Compound & Symmetry & experiment & Method & Remark & Theoretical band-gap energy [eV] \\
\hline
Cs3GdSb2O6 & P-3m1, trigonal & - & HSE06 & - & 3.8 \\
Rb2PbGeI6 & Fm-3m, cubic & - & HSE06 & - & 1.2 \\
Cs2Rb3TlCl6 & C2/m, monoclinic & - & HSE06 & - & 5.2 \\
Li3DyEr2Te6 & C2/m, monoclinic & - & r²SCAN+rVV10 & 4f levels left out & 1.3 \\
CaCoGe2O6 & C2/c, monoclinic & - & HSE06 & - & 3.4 \\
Gd(SeO3)F & P-1, triclinic & - & HSE06 & - & 5.7 \\
Cs3RbRh2O6 & C2/m & - & HSE06 & - & 2.0 \\
Cu3OF5 & P-1 & - & HSE06 & - & 1.2 \\
C12H20N4O12P4 & P-1, triclinic & - & HSE06 & - & 4.9 \\
Tl2MnCl2F2 & I4/mmm, tetragonal & - & HSE06 & - & 4.1 \\
ZnAs & Imm2, orthorhombic & ZnAs (Pbca): band gap = 0.9 eV (diffuse reflectance) & r2SCAN & - & 0.0 \\
Ag3Sc3TiS8 & R-3m, rhombohedral & - & HSE06 & - & 1.6 \\
Ag6TaVS8 & P-4m2, tetragonal & - & r²SCAN+rVV10 & - & 1.0 \\
Bi3SbAs4 & Pm-3m, cubic & - & HSE06 & - & 0.0 \\
double perovskite Sr2CaReO6 & - & - & HSE06 & - & 1.0 \\
Ca3AsBr3 & Pm-3m, cubic & - & HSE06 & - & 2.5 \\
InOF & Fddd, orthorhombic & - & r2SCAN & - & 2.1 \\
BaPaZnP3 & P2_1/m, monoclinic & - & HSE06 & - & 1.3 \\
K3Bi2(PO4)3 & C2/c, monoclinic & - & HSE06 & - & 5.3 \\
Sc3NS2 & Immm, orthorhombic & - & HSE06 & - & 0.0 \\
MoRu2B4 & Immm, orthorhombic & - & r2SCAN & - & 0.0 \\
C15H15FN2O3 & P-1, triclinic & - & HSE06 & - & 4.2 \\
PbY2CdO6 & R3, rhombohedral & - & HSE06 & - & 2.8 \\
La4S3 & R-3m, rhombohedral & - & HSE06 & - & 0.0 \\